{"compound": "Zr₂Pd₂Au", "space_group": "Cmcm, No. 63", "method": "DFT (r2SCAN)", "absolute value of the nuclear quadrupole coupling constant of palladium [MHz]": 63.4, "highest-frequency Pd NQR line [MHz]": 18.8}
{"compound": "La2PtZn3Al4", "space_group": "P-4m2", "method": "DFT (r2SCAN)", "main component Vzz of the EFG tensor at La [×10²¹ V/m²]": 3.81, "lanthanum electric field gradient (EFG) asymmetry parameter": 0.87, "absolute value of the nuclear quadrupole coupling constant of lanthanum [MHz]": 19.0, "highest-frequency La NQR line [MHz]": 3.73}
{"compound": "Ni3Au2In2", "space_group": "R-3m", "method": "DFT (r2SCAN)", "first-neighbor distance r(Ni–In) [angstrom]": 2.53, "first-neighbor distance r(Ni–Au) [angstrom]": 2.61}
{"compound": "CsCoAmS₃", "space_group": "Cmcm, No. 63", "method": "r2SCAN+rVV10", "centroid of the occupied Am 5f PDOS (EF = 0) [eV]": -0.85, "S 3p orbital occupancy per atom": 4.7, "centroid of the occupied S 3p PDOS (EF = 0) [eV]": -2.94}
{"compound": "Sc₄Ni₂InSi₄", "space_group": "C2/m, No. 12", "method": "DFT (r2SCAN)", "calculated Eg [eV]": 0.00}
{"compound": "Cs4Sc3PaSe8", "space_group": "R-3m", "method": "r2SCAN+rVV10", "largest spin magnetic moment in an atom-centered sphere [μ_B]": 1.03}
{"compound": "MgTiW(PO4)3", "space_group": "Cc", "method": "r2SCAN+U", "11 component of the elastic stiffness tensor in Voigt notation [GPa]": 174, "12 component of the elastic stiffness tensor in Voigt notation [GPa]": 92.8, "13 component of the elastic stiffness tensor in Voigt notation [GPa]": 97.0, "22 component of the elastic stiffness tensor in Voigt notation [GPa]": 206, "23 component of the elastic stiffness tensor in Voigt notation [GPa]": 122, "33 component of the elastic stiffness tensor in Voigt notation [GPa]": 202}
{"compound": "Li4I2BrCl", "space_group": "Pmn21", "method": "r2SCAN+rVV10", "hole effective mass along the a axis [m₀]": 0.46, "c-axis hole mass mh,c [m₀]": 4.5, "effective hole mass parallel to b [m₀]": 17}
{"compound": "Mo₃Rh₃Pd₂", "space_group": "Immm, No. 71", "method": "DFT (r2SCAN)", "400–700 nm absorption cross section per volume of a sphere in water in the small-particle limit [μm²/μm³]": 6.9, "700–1350 nm absorption cross section per volume of a sphere in water in the small-particle limit [μm²/μm³]": 2.6}
{"compound": "BOS", "space_group": "P1", "method": "r2SCAN+rVV10", "density-of-states mass of conduction electrons [m₀]": 5.5, "effective density of states in the conduction band at 300 K [per cm³]": 3.3e+20, "CB1–CB2 separation [eV]": 2.61, "mh* [m₀]": 0.86, "mdh* [m₀]": 0.93, "valence band effective density of states Nv at 300 K [per cm³]": 2.2e+19}
{"compound": "CrB-type VB", "method": "DFT (r2SCAN)", "volume [A^3/atom]": 9.0, "measured": "volume = 9.43 Å³/atom (diffraction)"}
{"compound": "La₂GaBi₄", "space_group": "P-4m2, No. 115", "method": "r2SCAN+rVV10", "first-neighbor distance r(Ga–Bi) [angstrom]": 2.82, "Bi–Bi nearest-neighbor distance [angstrom]": 3.27, "first-neighbor distance r(La–Bi) [angstrom]": 3.38}
{"compound": "Li₂TaNbRu₂Si₂", "space_group": "P-4m2, No. 115", "method": "DFT (r2SCAN)", "SOC-corrected cohesive energy [eV/atom]": 5.37}
{"compound": "Ni₂PtZn", "space_group": "I-4m2, No. 119", "method": "DFT (r2SCAN)", "Fermi-level density of states g(EF) in the presence of SOC [per eV per atom]": 0.69, "SOC-corrected cohesive energy [eV/atom]": 4.19}
{"compound": "Sc2MgInC", "space_group": "P4/mmm", "method": "DFT (r2SCAN)", "⟨q_Bader⟩(Sc) [e]": 1.56, "⟨q_Bader⟩(Mg) [e]": 1.58, "⟨q_Bader⟩(In) [e]": -2.14, "⟨q_Bader⟩(C) [e]": -2.54}
{"compound": "TlCuTcF₆", "space_group": "P312, No. 149", "method": "DFT (r2SCAN)", "magnitude of ms(Tc) with SOC [μ_B]": 1.68, "total spin magnetic moment with spin-orbit coupling [μB per formula unit]": 2.99}